Within r2SCAN, hexagonal La2O3 (#164) (+1.5% uniaxial strain along [11-20]) (remark: without LO-TO splitting) is found to have an ω_max(Γ) of 442 cm^-1. Experiment gives unstrained La2O3 (P-3m1) a highest zone-centre phonon of 408 cm⁻¹ (single crystal, Raman spectroscopy).
Within r2SCAN, CaB2SnO6 (#167) (remark: without LO-TO splitting) is found to have an ω_max(Γ) of 1254 cm^-1.
Within PBEsol, Zn3BeSe4 (#6) (remark: without LO-TO splitting) is found to have an ω_max(Γ) of 479 cm^-1.
Within r2SCAN, NaO2F2 (#12) (remark: without LO-TO splitting) is found to have an ω_max(Γ) of 1703 cm^-1.
AgHS (#39) was studied in PBEsol+D3(BJ) (remark: doubtful: it relaxed to a cell whose proportions differ from the given one's by over 8%; without LO-TO splitting), where its ω_max(Γ) equals 2118 cm^-1.
CuMn2Y (#160) (on the lattice of YMn2Zn) was studied in PBEsol (remark: doubtful; without LO-TO splitting), where its ω_max(Γ) equals 296 cm^-1.
CuPdAsO (#129) was studied in r2SCAN (remark: without LO-TO splitting), where its ω_max(Γ) equals 520 cm^-1.
Within PBEsol, Bi4AlIn3 (#6) (remark: without LO-TO splitting) is found to have an ω_max(Γ) of 264 cm^-1.
Within r2SCAN, Ni10PtFe (#12) (-1.6% uniaxial strain along [010]) (remark: without LO-TO splitting) is found to have an ω_max(Γ) of 291 cm^-1.
InHg2AgSe3S (#8) was studied in PET-OMat-S+D3(BJ) (machine-learned potential) (remark: without LO-TO splitting), where its ω_max(Γ) equals 283 cm^-1.
LiC2O2 (C2/m) was studied in PBEsol (remark: without LO-TO splitting), where its ω_max(Γ) equals 1831 cm^-1.
Within optB86b-vdW, B2NP (#115) (remark: without LO-TO splitting) is found to have an ω_max(Γ) of 899 cm^-1.
LiIrSe2 (R-3m) (-3% biaxial strain in the (11-20) plane) was studied in PBEsol (remark: without LO-TO splitting), where its ω_max(Γ) equals 249 cm^-1.
Within r2SCAN, wurtzite GaN (+3% biaxial strain in the (11-20) plane) (remark: without LO-TO splitting) is found to have an ω_max(Γ) of 649 cm^-1. In the lab, unstrained GaN (P63mc) shows a highest zone-centre phonon of 692 cm⁻¹ (300 K, inelastic x-ray scattering).
Within PET-OMAD-S (machine-learned potential), TiPd2In (Fm-3m) (remark: without LO-TO splitting) is found to have an ω_max(Γ) of 182 cm^-1.
Within r2SCAN, Al2InBN4 (#111) (at 5 GPa) (remark: without LO-TO splitting) is found to have an ω_max(Γ) of 778 cm^-1.
Within PBEsol, Al4Ga3Zn (#44) (remark: without LO-TO splitting) is found to have an ω_max(Γ) of 335 cm^-1.
In2MgSeS3 (#1) was studied in r2SCAN+D4 (remark: without LO-TO splitting), where its ω_max(Γ) equals 351 cm^-1.
Within r2SCAN, Sn2NaKCl6 (#146) (remark: without LO-TO splitting) is found to have an ω_max(Γ) of 265 cm^-1.
γ-Si3N4 (#227) was studied in r2SCAN (remark: without LO-TO splitting), where its ω_max(Γ) equals 981 cm^-1. Experiment gives Si3N4 (P63/m) a highest zone-centre phonon of 1047 cm⁻¹ (Raman).
Mo2BP (P63/mmc) was studied in PET-OMAD-S (machine-learned potential) (remark: without LO-TO splitting), where its ω_max(Γ) equals 611 cm^-1.
ZnSiSe3 (#148) was studied in r2SCAN (remark: without LO-TO splitting), where its ω_max(Γ) equals 412 cm^-1.
Ga3BP4 (#25) was studied in PET-MAD-S 1.6 (machine-learned potential) (remark: without LO-TO splitting), where its ω_max(Γ) equals 649 cm^-1.
FePb2O2F2 (#139) was studied in PBEsol (remark: without LO-TO splitting), where its ω_max(Γ) equals 452 cm^-1.